Simulation summary

PBE0 gives xenotime-type ScPO<sub>4</sub> a highest vibrational frequency at Γ including longitudinal-transverse optical splitting of 1224 cm-1.

HSEsol predicts that double perovskite Ba2CoWO6 has an optical dielectric constant of 4.63.

optB86b-vdW gives YAB (YAl<sub>3</sub>(BO<sub>3</sub>)<sub>4</sub>) [R32] a volume per atom of 9.1 Å³/atom. In experiments on it, the volume is 9.02 Å³/atom (diffraction).

r²SCAN+rVV10, corrected for spin-orbit coupling gives SnGeS<sub>3</sub> [P2<sub>1</sub>/c] a formation energy from the elements of -0.45 eV per atom.

rVV10 gives Pd<sub>2</sub>Ga [Pnma] a lattice parameter along the a axis of 5.657 Å, a length of lattice vector b of 4.125 Å and a unit-cell parameter c of 7.940 Å. When it is measured, a = 5.483, b = 4.056, c = 7.786 Å (295 K, diffraction, on the paper's own axes).

rVV10 predicts that Fe2P-type Pd<sub>2</sub>Si has a volume per atom of 14.8 Å³/atom. In the lab, it shows a volume of 13.94 Å³/atom (diffraction).

r²SCANh gives LaVI<sub>5</sub>O<sub>16</sub> [P2<sub>1</sub>/c] a V spin magnetic moment m<sub>s</sub> of 0.72 μB.

GGA-PBEsol gives alpha-MoSi<sub>2</sub> [I4/mmm] a lattice parameter along the a axis of 3.192 Å and a unit-cell parameter c of 7.823 Å. Experimentally, it has a = 3.203, c = 7.89 Å (CaC2 type).

rVV10 gives PdCrO<sub>2</sub> delafossite (remark: in its own antiferromagnetic order) a net magnetic moment μ of 0.00 Bohr magnetons per atom.

revPBE predicts that M-type hexaferrite BaFe<sub>12</sub>O<sub>19</sub> has a Fe spin magnetic moment m<sub>s</sub> of 3.62 μB and an O spin magnetic moment m<sub>s</sub> of 0.41 μB. In experiments on it, the ordered moment is 4.27 μB (single crystal, for Fe, 4 K, single-crystal neutron diffraction).

r²SCAN0 predicts that orthorhombic NdFeO<sub>3</sub> has a formation energy from the elements of -2.99 eV per atom. Experimentally, it has a formation enthalpy of -1360 kJ/mol (compiled experimental thermochemistry).

OFR2 predicts that CsCl-type TlBr [Pm-3m] has a formation energy from the elements of -0.87 eV per atom. In experiments on TlBr (Pm-3m), the formation enthalpy is -173 kJ/mol (CsCl type).

revTPSS gives ω-WB<sub>2</sub> a compression modulus of 342 GPa. In the lab, it shows a bulk modulus of 349 GPa (powder, ultrasonic).

r²SCAN, harmonic predicts that wurtzite BeO [P6<sub>3</sub>mc] (remark: without LO-TO splitting) has a highest optical phonon frequency at Γ of 897 cm-1. In experiments on it, the highest zone-centre phonon is 1097 cm⁻¹ (bromellite, Raman).

SCAN predicts that Cs2AgInCl6 double perovskite [Fm-3m] has a formation energy from the elements of -1.68 eV per atom.

LAK predicts that orthorhombic EuMnO<sub>3</sub> has a Eu spin magnetic moment m<sub>s</sub> of 6.34 μB and a Mn spin magnetic moment m<sub>s</sub> of 3.18 μB.

revPBE+D3 predicts that blue gold (AuIn<sub>2</sub>) has a compressional wave velocity v<sub>p</sub> of 3.02 km s⁻¹, a transverse sound velocity of 1.42 km s⁻¹ and a Debye temperature (Θ<sub>D</sub>) of 166 K. Experimentally, it has a Debye temperature of 187 K (CaF2 type, calorimetric, extrapolated to 0 K).

G0W0 from HSE06 predicts that Na<sub>2</sub>ZnGe<sub>2</sub>Se<sub>6</sub> [I4/mcm] (on the r2SCAN+rVV10 structure) has a theoretical minimum direct energy gap of 3.17 eV.

revTPSS gives RuO<sub>2</sub> [Pa-3] a C33 of 482 GPa, a C44 of 164 GPa and a C66 of 164 GPa. Experimentally, RuO2 (Pa-3) has a C44 of 144 GPa (Brillouin scattering).

SCAN predicts that CsSCN [Pnma] has a compression modulus of 14 GPa. As measured, CsSCN (Pnma) has a bulk modulus of 13.2 GPa (adiabatic).

optB86b-vdW predicts that C15 HfZn2 [Fd-3m] has a formation energy from the elements of -0.23 eV per atom.

r²SCAN+D3 predicts that rock-salt RbCl [Fm-3m] has a static ε<sub>r</sub> of 4.6. In the lab, it shows a static permittivity of 4.89 (290 K).

revPBE+D3 predicts that B2 NiGa has a lattice parameter along the a axis of 2.868 Å. In the lab, it shows a = 2.88 Å (CsCl type).

r²SCAN gives NaCeP2Se6 [P21/c] a formation energy from the elements of -0.92 eV per atom.